First-principles data

HSE06 gives Sr3B2O6 (R-3c) a volume of 13.6 Å³/atom. As measured, it has a volume of 13.48 Å³/atom (diffraction).
r²SCAN+rVV10 predicts that AlMg4Na (P-6m2) has a volume of 22.6 Å³/atom.
r²SCAN+rVV10 predicts that In3Sc8Ca3S16 (R-3m) has a volume of 22.2 Å³/atom.
r²SCAN predicts that PdBaNa (Pnma) has a volume of 29.6 Å³/atom.
r²SCAN predicts that Mn3N (Cmmm) has a volume of 12.2 Å³/atom.
HSE06+D3 gives MgCsAs (P4/nmm) a volume of 28.5 Å³/atom.
r²SCAN+rVV10 predicts that Zr6Ga2C3Bi2 (P-3m1) has a volume of 19.0 Å³/atom.
r²SCAN predicts that Zr3Si2As4 (Pmm2) has a volume of 18.4 Å³/atom.
r²SCAN+rVV10 predicts that InSe (I4/mcm) has a volume of 27.3 Å³/atom.
r²SCAN gives Li2ZrO3 (Cmcm) a volume of 9.9 Å³/atom.
r²SCAN gives InNb2N (P-3m1) a volume of 15.9 Å³/atom.
r²SCAN gives Hf3BN (Pnma) a volume of 14.4 Å³/atom.
r²SCAN predicts that Mo2NiRu (I4/mmm) has a volume of 13.7 Å³/atom.
r²SCAN predicts that WHg3O5 (P3m1) has a volume of 16.9 Å³/atom.
r²SCAN gives Ca3Ba2Si2N6 (C2/c) a volume of 16.2 Å³/atom.
r²SCAN gives GaScS3 (C2/c) a volume of 21.3 Å³/atom.
r²SCAN+U predicts that Sr2GaV2O9 (P21/m) has a volume of 13.4 Å³/atom.
r²SCAN gives Al3LaSiC4 (I4/m) a volume of 12.4 Å³/atom.
r²SCAN0 predicts that Mg15BeO16 (F-43m) has a volume of 9.1 Å³/atom.
r²SCAN gives Ta4Ba3O12 (P4/mmm) a volume of 13.9 Å³/atom.
r²SCAN predicts that Al3Ru4Ta (Im-3m) has a volume of 13.9 Å³/atom.
r²SCAN gives Ta4HgS8 (P63/mmc) a volume of 20.5 Å³/atom.
r²SCAN+rVV10 predicts that BiS2 (C2/m) has a volume of 24.0 Å³/atom.
HSE06 predicts that olivine-type Al2BeO4 has a volume of 8.1 Å³/atom. Measurements on it find a volume of 8.14 Å³/atom (diffraction).
r²SCAN+rVV10 predicts that CH (P-3m1) has a volume of 6.4 Å³/atom.
vdW-DF-cx gives ThTe3 (P21/m) a volume of 34.2 Å³/atom.
r²SCAN gives NbNaO3 (P2/c) a volume of 13.6 Å³/atom. As measured, NbNaO3 (Pbcm) has a volume of 11.92 Å³/atom (diffraction).
HSE06+D3 predicts that Si3C (I-42d) has a volume of 14.1 Å³/atom.
LDA predicts that CuRuO2 (R-3m) has a volume of 10.4 Å³/atom.
r²SCAN gives Ti3BN (C2/m) a volume of 11.6 Å³/atom.
PBEsol gives Nb4ZnCd3O14 (C2) a volume of 12.6 Å³/atom.
r²SCAN gives brannerite-type MgV2O6 (C2/m) a volume of 11.2 Å³/atom. In the lab, it shows a volume of 11.28 Å³/atom (diffraction).